Calculated properties

formula & space group & case & method & remark & result & experiment \\
\hline
Li2O & Fm-3m, No. 225 & - & LDA & - & Voigt–Reuss–Hill shear modulus 73.52 GPa; VRH Young's modulus 171.6 GPa; elastic constant C11 215.2 GPa; elastic constant C12 21.17 GPa; elastic constant C44 61.00 GPa & Young's modulus 140 GPa (ceramic), C11 202 GPa (300 K, inelastic neutron scattering), C12 21.5 GPa (300 K, inelastic neutron scattering), C44 67 GPa \\
ZnAlPSe & R3m, No. 160 & - & MACE-MPA-0 (machine-learned potential) & - & Voigt–Reuss–Hill shear modulus 32.57 GPa; VRH Young's modulus 85.31 GPa; elastic constant C11 125.3 GPa; elastic constant C12 55.46 GPa; elastic constant C13 41.97 GPa; elastic constant C33 142.2 GPa & - \\
NiSi2P3 & Cm, No. 8 & Cm ordered phase & MACE-MPA-0 (machine-learned potential) & - & Voigt–Reuss–Hill shear modulus 33.73 GPa; VRH Young's modulus 90.81 GPa; highest Γ-point phonon frequency of the simulation cell 421.9 cm-1; energy difference ΔE with respect to the Imm2 ordered configuration 31.22 meV per atom; Hill-averaged Poisson ratio 0.346; longitudinal sound velocity v_l (polycrystalline) 6.553 km/s & - \\
AgZn2GaS4 & Aem2, No. 39 & - & MACE-MPA-0 (machine-learned potential) & - & Voigt–Reuss–Hill shear modulus 24.25 GPa; VRH Young's modulus 64.70 GPa; highest Γ-point phonon frequency of the simulation cell 344.6 cm-1; energy difference ΔE with respect to the I-42m ordered configuration 21.48 meV per atom; Hill-averaged Poisson ratio 0.334; longitudinal sound velocity v_l (polycrystalline) 4.776 km/s & - \\
MnGeN2 & R-3m & - & SevenNet-l3i5 (machine-learned potential) & not the ground state & Voigt–Reuss–Hill shear modulus 52.27 GPa; VRH Young's modulus 135.4 GPa; elastic constant C11 141.1 GPa; elastic constant C12 67.73 GPa; elastic constant C13 90.36 GPa; elastic constant C33 275.5 GPa & - \\
UCo4Pb & F-43m, No. 216 & - & PET-OMat-S (machine-learned potential) & - & Voigt–Reuss–Hill shear modulus 39.08 GPa; VRH Young's modulus 107.4 GPa; elastic constant C11 172.5 GPa; elastic constant C12 126.0 GPa; elastic constant C44 55.34 GPa; Hill-averaged Poisson ratio 0.373 & - \\
TaTiPt10 & C2/m, No. 12 & - & SevenNet-l3i5 (machine-learned potential) & - & Voigt–Reuss–Hill shear modulus 60.70 GPa; VRH Young's modulus 167.8 GPa; Hill-averaged Poisson ratio 0.382; longitudinal sound velocity v_l (polycrystalline) 4.069 km/s; polycrystalline transverse sound velocity 1.778 km/s; θ_D^el 238.7 K & - \\
Nb3HfSi2Sn2 & P-6m2, No. 187 & - & PET-OMat-S (machine-learned potential) & - & Voigt–Reuss–Hill shear modulus 62.88 GPa; VRH Young's modulus 161.8 GPa; elastic constant C11 173.6 GPa; elastic constant C12 88.27 GPa; elastic constant C13 108.2 GPa; elastic constant C33 190.0 GPa & - \\
Cd6Au & R-3, No. 148 & cell parameters taken from Cd6Cu & SevenNet-l3i5 (machine-learned potential) & - & Voigt–Reuss–Hill shear modulus 10.74 GPa; VRH Young's modulus 30.57 GPa; elastic constant C11 110.2 GPa; elastic constant C12 78.91 GPa; elastic constant C13 55.33 GPa; elastic constant C33 60.98 GPa & - \\
L12 Ni3Ge & - & - & PET-OMat-S (machine-learned potential) & - & Voigt–Reuss–Hill shear modulus 87.68 GPa; VRH Young's modulus 227.9 GPa; elastic constant C11 275.1 GPa; elastic constant C12 147.1 GPa; elastic constant C44 108.3 GPa; Hill-averaged Poisson ratio 0.300 & C11 263 GPa (L12), C12 143 GPa (L12), C44 103 GPa (single crystal) \\
Pt5Ni7 & P2, No. 3 & - & MACE-MPA-0 (machine-learned potential) & - & Voigt–Reuss–Hill shear modulus 80.55 GPa; VRH Young's modulus 215.4 GPa; Hill-averaged Poisson ratio 0.337; longitudinal sound velocity v_l (polycrystalline) 4.740 km/s; polycrystalline transverse sound velocity 2.349 km/s; θ_D^el 332.6 K & - \\
Ca2Ni2Al & Immm, No. 71 & - & MACE-MPA-0 (machine-learned potential) & - & Voigt–Reuss–Hill shear modulus 31.25 GPa; VRH Young's modulus 76.20 GPa; Hill-averaged Poisson ratio 0.219; longitudinal sound velocity v_l (polycrystalline) 4.836 km/s; polycrystalline transverse sound velocity 2.900 km/s; θ_D^el 351.5 K & - \\
CoPd2Sb8 & P-1, No. 2 & - & SevenNet-0 (machine-learned potential) & doubtful: it relaxed to a cell whose proportions differ from the given one's by over 8% & Voigt–Reuss–Hill shear modulus 13.85 GPa; VRH Young's modulus 38.99 GPa; Hill-averaged Poisson ratio 0.408; longitudinal sound velocity v_l (polycrystalline) 3.352 km/s; polycrystalline transverse sound velocity 1.324 km/s; θ_D^el 155.3 K & - \\
MnAl2GeO6 & R3, No. 146 & - & rigid-ion Morse (force field) & - & Voigt–Reuss–Hill shear modulus 99.35 GPa; VRH Young's modulus 257.5 GPa; elastic constant C11 384.0 GPa; elastic constant C12 159.5 GPa; elastic constant C13 107.2 GPa; elastic constant C33 379.0 GPa & - \\
MnFe4Co2Pd & P4/mmm & - & MACE-MPA-0 (machine-learned potential) & - & Voigt–Reuss–Hill shear modulus 64.77 GPa; VRH Young's modulus 171.9 GPa; highest Γ-point phonon frequency of the simulation cell 293.3 cm-1; energy difference ΔE with respect to the I4/mmm ordered configuration -10.45 meV per atom; Hill-averaged Poisson ratio 0.328 & - \\
MnNi2Al4 & R-3m, No. 166 & - & PET-OMat-S (machine-learned potential) & - & Voigt–Reuss–Hill shear modulus 74.85 GPa; VRH Young's modulus 186.7 GPa; elastic constant C11 229.9 GPa; elastic constant C12 89.94 GPa; elastic constant C13 57.02 GPa; elastic constant C33 240.1 GPa & - \\
Rh7Zn & Fm-3m, No. 225 & - & PET-OMat-S (machine-learned potential) & - & Voigt–Reuss–Hill shear modulus 119.3 GPa; VRH Young's modulus 304.4 GPa; elastic constant C11 334.1 GPa; elastic constant C12 172.9 GPa; elastic constant C44 155.1 GPa; Hill-averaged Poisson ratio 0.276 & - \\
ScRh2PtB & P4/mmm, No. 123 & - & PET-OMat-S (machine-learned potential) & - & Voigt–Reuss–Hill shear modulus 77.55 GPa; VRH Young's modulus 205.4 GPa; elastic constant C11 332.9 GPa; elastic constant C12 127.7 GPa; elastic constant C13 114.4 GPa; elastic constant C33 377.4 GPa & - \\
InSbO4 & Cmcm, No. 63 & - & GGA-PBEsol & - & Voigt–Reuss–Hill shear modulus 24.74 GPa; VRH Young's modulus 65.13 GPa; Hill-averaged Poisson ratio 0.316; longitudinal sound velocity v_l (polycrystalline) 4.004 km/s; polycrystalline transverse sound velocity 2.076 km/s & - \\
Co3PtNi2 & P3m1, No. 156 & - & MACE-MPA-0 (machine-learned potential) & - & Voigt–Reuss–Hill shear modulus 103.0 GPa; VRH Young's modulus 264.5 GPa; elastic constant C11 374.9 GPa; elastic constant C12 142.6 GPa; elastic constant C13 112.1 GPa; elastic constant C33 359.8 GPa & - \\
Rb2BaCd2Se4 & C2/m, No. 12 & - & GGA-PBEsol & - & Voigt–Reuss–Hill shear modulus 10.25 GPa; VRH Young's modulus 26.03 GPa; Hill-averaged Poisson ratio 0.269; longitudinal sound velocity v_l (polycrystalline) 2.604 km/s; polycrystalline transverse sound velocity 1.463 km/s & - \\
BaMg2LaCu & P4/mmm, No. 123 & - & SevenNet-l3i5 (machine-learned potential) & - & Voigt–Reuss–Hill shear modulus 9.45 GPa; VRH Young's modulus 25.43 GPa; elastic constant C11 49.68 GPa; elastic constant C12 9.88 GPa; elastic constant C13 12.42 GPa; elastic constant C33 86.66 GPa & - \\
Li2Cd2PSb & R3m, No. 160 & - & PET-OMat-S (machine-learned potential) & - & Voigt–Reuss–Hill shear modulus 24.74 GPa; VRH Young's modulus 61.81 GPa; elastic constant C11 72.77 GPa; elastic constant C12 26.27 GPa; elastic constant C13 21.56 GPa; elastic constant C33 85.48 GPa & - \\
Mn5SeTe4 & I-4m2 & - & HSE & not the ground state & Voigt–Reuss–Hill shear modulus 13.14 GPa; VRH Young's modulus 35.76 GPa; elastic constant C11 64.17 GPa; elastic constant C12 27.61 GPa; elastic constant C13 37.33 GPa; elastic constant C33 52.17 GPa & - \\
Ti & Im-3m, No. 229 & - & PET-OMat-S (machine-learned potential) & doubtful: the cell is unstable against strain in DFT & Voigt–Reuss–Hill shear modulus 13.35 GPa; VRH Young's modulus 38.23 GPa; elastic constant C11 97.62 GPa; elastic constant C12 92.07 GPa; elastic constant C44 32.41 GPa; Hill-averaged Poisson ratio 0.432 & shear modulus 15.3 GPa (β (bcc), 1273 K, average computed from measured single-crystal constants); Ti (P63/mmc): Young's modulus 116 GPa (ultrasonic pulse-echo); Ti (hcp, P63/mmc): Poisson's ratio 0.34 \\
SrC4O4 & I41/amd, No. 141 & - & MACE-MPA-0 (machine-learned potential) & - & Voigt–Reuss–Hill shear modulus 15.09 GPa; VRH Young's modulus 40.97 GPa; elastic constant C11 73.34 GPa; elastic constant C12 15.38 GPa; elastic constant C13 30.43 GPa; elastic constant C33 177.8 GPa & - \\
FePdNi3 & Cmcm, No. 63 & - & PET-OMat-S (machine-learned potential) & - & Voigt–Reuss–Hill shear modulus 80.55 GPa; VRH Young's modulus 209.3 GPa; Hill-averaged Poisson ratio 0.299; longitudinal sound velocity v_l (polycrystalline) 5.468 km/s; polycrystalline transverse sound velocity 2.927 km/s; θ_D^el 425.7 K & - \\
KLaHf2O6 & P4/mmm, No. 123 & cell parameters taken from KLaTi2O6 & r²SCAN & - & Voigt–Reuss–Hill shear modulus 118.0 GPa; VRH Young's modulus 314.8 GPa; elastic constant C11 555.9 GPa; elastic constant C12 152.0 GPa; elastic constant C13 196.1 GPa & - \\
SnSe & R-3m, No. 166 & - & rVV10 & - & Voigt–Reuss–Hill shear modulus 16.25 GPa; VRH Young's modulus 40.90 GPa; elastic constant C11 72.81 GPa; elastic constant C12 25.49 GPa; elastic constant C13 17.21 GPa; elastic constant C33 26.02 GPa & SnSe (Pnma): Young's modulus 26.4 GPa (ultrasonic pulse echo); SnSe (α, Pnma): shear modulus 16 GPa \\
Sr2HgPBi & P21/m, No. 11 & - & GGA-PBEsol & - & Voigt–Reuss–Hill shear modulus 16.42 GPa; VRH Young's modulus 41.90 GPa; Hill-averaged Poisson ratio 0.276; longitudinal sound velocity v_l (polycrystalline) 2.869 km/s; polycrystalline transverse sound velocity 1.595 km/s; θ_D^el 167.1 K & - \\
MnNi6Hg & P4/mmm, No. 123 & - & SevenNet-l3i5 (machine-learned potential) & - & Voigt–Reuss–Hill shear modulus 48.84 GPa; VRH Young's modulus 132.1 GPa; elastic constant C11 191.5 GPa; elastic constant C12 111.6 GPa; elastic constant C13 137.2 GPa; elastic constant C33 192.8 GPa & - \\
Na2AgAsS4 & I-4, No. 82 & - & PET-MAD-S 1.6 (machine-learned potential) & - & Voigt–Reuss–Hill shear modulus 10.73 GPa; VRH Young's modulus 28.96 GPa; elastic constant C11 55.37 GPa; elastic constant C12 29.36 GPa; elastic constant C13 23.97 GPa; elastic constant C33 34.86 GPa & - \\